Simulation summary

| Formula | Symmetry | Method | Result | expt. |
|---|---|---|---|---|
| Au2Pb | Fm-3m | OFR2 | formation energy 0.20 eV/atom | Au2Pb (Fd-3m): formation enthalpy -9.3 kJ/mol (298 K, drop solution calorimetry in liquid lead) |
| LiAg2F4 | Fd-3m | LDA | DOS within ~0.4 eV of EF 1.391 states/eV per atom | - |